- Ca2CdZnO4 in P4/mmm, #123: r2SCAN+D4 theoretical electronic band gap 0.5 eV
- Rb3NiCrO4 in Cmcm: DFT-r2SCAN magnetic moment 0.3 μB per atom
- Se in P3_121, #152: PET-OMAD-S+D3(BJ) (machine-learned potential) mean atomic volume 22 Å³ per atom [experimental value: volume = 27.10 Å³/atom (diffraction)]
- PbSnSSe in Amm2, #38, -2% uniaxial strain along [100]: rev-vdW-DF2 strain-induced change in total energy 1.850 meV per atom, uniaxial stress (tension positive) -1.099 GPa
- ordered Ge0.25Si0.75 in P3m1, #156, at 2 GPa: DFT-PBEsol ΔV/V -2.143 %
- In10GaSn in C2, #5: DFT-PBE shortest Ga–neighbor distance in the first coordination shell 3.294 Å, distance from Ga to its farthest first-shell neighbor 3.380 Å
- Rb3Mn2NiF9 in P6_3/mmc, #194: PBE+U magnetic moment 0.0 μB per atom
- ordered W0.25Mo0.75Te2 in Imm2, #44, at 3 GPa: DFT-r2SCAN directional harmonic mean hole mass ⟨1/mh*⟩⁻¹ 1.268 m₀
- PbCd2ZnSe4 in P3m1, #156, at 6 GPa: PET-OMAD-S (machine-learned potential) mean atomic volume 26 Å³ per atom
- HfSiC2 in P-4m2, #115: DFT-PBEsol volumetric mass density 7.402 g/cm3, avg. NN distance rNN 1.990 Å, lattice parameter a 3.285 Å, c-axis length 4.793 Å, mean distance between the hafnium site and the 4 closest atoms 2.133 Å
- ordered Hf0.25Zr0.75O2 in I-42m, #121: SevenNet-l3i5+D3(BJ) (machine-learned potential) lowest Γ-point phonon frequency excluding acoustic modes (imaginary reported as negative) 60.26 cm-1
- Pb2SnS3 in P-3m1, #164: PET-OMat-S (machine-learned potential) mean atomic volume 26 Å³ per atom
- InAg3Li4S4 in P-43m, #215: DFT (LDA) lowest Γ-point phonon frequency excluding acoustic modes (imaginary reported as negative) 35.33 cm-1
- Zr3HfTi4Si8 in Pmm2, #25: MACE-MPA-0 (machine-learned potential) E_form -0.5 eV atom⁻¹
- HfMoS4, 2D form, +0.75% biaxial strain in its plane: MACE-MPA-0 (machine-learned potential) strain-induced change in total energy 1.415 meV per atom, mean in-plane stress (σxx + σyy)/2 (negative in compression) 0.919 N/m
- cubic perovskite GeTiO3, at 3 GPa: DFT-PBE bulk elastic modulus 193 GPa
- InGa3Sb2P6 in P-4m2, #115: DFT-PBE (remark: doubtful: it includes the strain energy of another functional's geometry) E_form 0.0 eV atom⁻¹
- Mo7CrN8 in Cm, #8, -1.5% biaxial strain in the (001) plane: DFT-r2SCAN theoretical electronic band gap 0.0 eV
- BN in P-6m2, #187: r2SCAN+rVV10 (remark: without LO-TO splitting) maximum zone-center phonon frequency (no LO-TO splitting) 1367 cm-1 [experimental value: BN (hexagonal, AA' stacking, P63/mmc): highest zone-centre phonon = 1366 cm⁻¹ (Raman spectroscopy)]
- AlB2-type HfB2 in P6/mmm, #191: DFT-PBE mean atomic volume 10 Å³ per atom [experimental value: volume = 9.90 Å³/atom (diffraction)]
- HfSi7C8 in P3m1: DFT-PBE average electron effective mass 1.20 m₀
- CuSn3O4 in P4mm, +1% biaxial strain in the (001) plane: DFT (LDA) DOS near EF (about ±0.2 eV) 0.230 states/eV per atom
- Ni3AgCu2Ge2 in Pmm2, #25: DFT-PBE theoretical electronic band gap 0.0 eV
- ordered Ta0.5Nb0.5C in P4/mmm, #123, +2% biaxial strain in the (110) plane, other dimensions held: DFT-PBEsol theoretical electronic band gap 0.0 eV
- VMo3Se5Te3 in P3m1: rev-vdW-DF2 magnetic moment 0.1 μB per atom
- MgCr2Se4 in Fd-3m, #227: PET-OMat-S (machine-learned potential) E_form -0.7 eV atom⁻¹
- Ga2AlN2As in P3m1, #156, +1.2% uniaxial strain along [11-20]: DFT-PBEsol mean atomic volume 14 Å³ per atom
- NiPtAg2Ru4 in P4/mmm: PET-OMat-S (machine-learned potential) E_form 0.6 eV atom⁻¹
- Mg2HgSTe2 in P3m1, #156: PET-MAD-S 1.6 (machine-learned potential) (remark: without LO-TO splitting) maximum zone-center phonon frequency (no LO-TO splitting) 296 cm-1
- SrCdZnAs2 in P3m1, #156, +3% biaxial strain in the (0001) plane: r2SCAN+D4 strain-induced change in total energy 14.82 meV per atom, average in-plane stress (tensile positive) 3.113 GPa
- KLaTi2O6 in Amm2, #38, +2% biaxial strain in the (001) plane, other dimensions held: DFT-PBEsol strain-induced change in total energy 11.48 meV per atom, average in-plane stress (tensile positive) 7.779 GPa
- In2SeS in P-6m2, +0.8% biaxial strain in the (0001) plane: PBE+D3 mean atomic volume 29 Å³ per atom